{"compound": "Cd3Se2Te", "space_group": "P-3m1", "method": "PET-OMat-S (machine-learned potential)", "volume per atom [Å³/atom]": 25.4}
{"compound": "Li4BN2Cl", "space_group": "P4/mmm", "method": "PBEsol", "volume per atom [Å³/atom]": 17.1}
{"compound": "BeSO4", "space_group": "I-4", "system": "at 4 GPa", "method": "PET-OMAD-S (machine-learned potential)", "volume per atom [Å³/atom]": 10.7, "experimental value": "BeSO4 (I-4) at ambient pressure: volume = 11.59 Å³/atom (diffraction)"}
{"compound": "In2GaP3", "space_group": "Cc", "method": "MACE-MPA-0 (machine-learned potential)", "volume per atom [Å³/atom]": 24.7}
{"compound": "LaScInBiO6", "space_group": "Pm", "method": "PBEsol", "volume per atom [Å³/atom]": 14.6}
{"compound": "cubic perovskite lead metastannate", "method": "PBEsol", "volume per atom [Å³/atom]": 13.4, "experimental value": "PbSnO3 (Fd-3m): volume = 15.39 Å³/atom (diffraction)"}
{"compound": "silicon pyrophosphate (SiP2O7)", "space_group": "P6_3/m", "method": "PBEsol", "volume per atom [Å³/atom]": 11.7, "experimental value": "SiP2O7 (P21/c): volume = 11.01 Å³/atom (diffraction)"}
{"compound": "zinc arsenide (Zn3As2)", "space_group": "Ia-3", "system": "+2% biaxial strain parallel to (001)", "method": "PET-OMat-S (machine-learned potential)", "volume per atom [Å³/atom]": 21.5, "experimental value": "unstrained Zn3As2 (Pn-3m): volume = 19.61 Å³/atom (diffraction)"}
{"compound": "Rb2SnF6", "space_group": "P-3m1", "method": "SevenNet-0 (machine-learned potential)", "volume per atom [Å³/atom]": 18.3}
{"compound": "HfCd2", "space_group": "Fd-3m", "method": "PBEsol", "volume per atom [Å³/atom]": 20.2}
{"compound": "SnHf3O8", "space_group": "P3m1", "method": "CHGNet 0.3.0+D3(BJ) (machine-learned potential)", "volume per atom [Å³/atom]": 30.0}
{"compound": "Mn3Fe8Co", "space_group": "R32", "system": "uniaxial [1-100] strain of -2.25%", "method": "MEAM (force field)", "volume per atom [Å³/atom]": 11.8}
{"compound": "Y3GaN4", "space_group": "P3m1", "system": "at 8 GPa", "method": "PET-MAD-S 1.6 (machine-learned potential)", "remark": "doubtful", "volume per atom [Å³/atom]": 15.0}
{"compound": "Li4GeCO6", "space_group": "C2", "method": "PBEsol", "volume per atom [Å³/atom]": 9.8}
{"compound": "Mo3ReS8", "space_group": "Imm2", "system": "+1.5% biaxial strain in the (010) plane", "method": "GFN1-xTB (tight binding)", "remark": "doubtful: it relaxed to a cell whose proportions differ from the given one's by over 8%", "volume per atom [Å³/atom]": 18.2}
{"compound": "Hf2CN", "space_group": "P4/mmm", "system": "-1.6% biaxial strain parallel to (001)", "method": "PET-MAD-S 1.6 (machine-learned potential)", "volume per atom [Å³/atom]": 11.7}
{"compound": "Sc2RuFeO6", "space_group": "R3", "method": "PBE", "volume per atom [Å³/atom]": 11.2}
{"compound": "Ag2ScAlO4", "space_group": "P-3m1", "method": "PBE", "volume per atom [Å³/atom]": 12.7}
{"compound": "B2 PdAl", "space_group": "Pm-3m", "method": "SevenNet-l3i5 (machine-learned potential)", "volume per atom [Å³/atom]": 14.6}
{"compound": "Ga2AlAsSb2", "space_group": "P3m1", "system": "+1% biaxial strain parallel to (0001)", "method": "PBEsol", "volume per atom [Å³/atom]": 27.2}
{"compound": "Mg2ZrSiO6", "space_group": "R3", "method": "PBE", "volume per atom [Å³/atom]": 10.3}
{"compound": "MgGa2O4", "space_group": "I4/mmm", "method": "SevenNet-l3i5 (machine-learned potential)", "volume per atom [Å³/atom]": 11.0}
{"compound": "YAl2N3", "space_group": "P3m1", "method": "MACE-MPA-0+D3(BJ) (machine-learned potential)", "volume per atom [Å³/atom]": 12.9}
{"compound": "Ge", "space_group": "P43212", "system": "+1.5% uniaxial strain along [110]", "method": "PBEsol", "volume per atom [Å³/atom]": 20.8, "experimental value": "unstrained Ge (P43212): volume = 20.45 Å³/atom (diffraction)"}
{"compound": "Mn3AuZn2", "space_group": "Cmmm", "method": "PBEsol", "volume per atom [Å³/atom]": 13.8}
{"compound": "InGaO3", "space_group": "R-3", "system": "uniaxial [11-20] strain of -1.5%", "method": "PET-OMat-S (machine-learned potential)", "volume per atom [Å³/atom]": 11.6, "experimental value": "unstrained InGaO3 (P63/mmc): volume = 11.42 Å³/atom (diffraction)"}
{"compound": "PbTiO3", "space_group": "I4/mcm", "method": "MACE-MPA-0 (machine-learned potential)", "volume per atom [Å³/atom]": 12.6, "experimental value": "PbTiO3 (P4mm): volume = 12.62 Å³/atom (298 K, diffraction)"}
{"compound": "ordered Sn0.25Si0.75O2", "space_group": "Immm", "method": "PBE", "volume per atom [Å³/atom]": 9.2}
{"compound": "RuAg", "space_group": "P4/mmm", "method": "revPBE", "volume per atom [Å³/atom]": 16.0}
{"compound": "ordered In0.4Al0.6As", "space_group": "C2", "system": "-1% biaxial strain parallel to (001)", "method": "PBEsol", "volume per atom [Å³/atom]": 24.5}
{"compound": "SrZnO2", "space_group": "Pnma", "method": "PET-OMat-S (machine-learned potential)", "volume per atom [Å³/atom]": 14.3, "experimental value": "volume = 13.90 Å³/atom (diffraction)"}
{"compound": "cristobalite-like boron phosphate", "system": "uniaxial [100] strain of +0.5%", "method": "r2SCAN+D4", "volume per atom [Å³/atom]": 10.4, "experimental value": "unstrained BPO4 (I-4): volume = 10.38 Å³/atom (diffraction)"}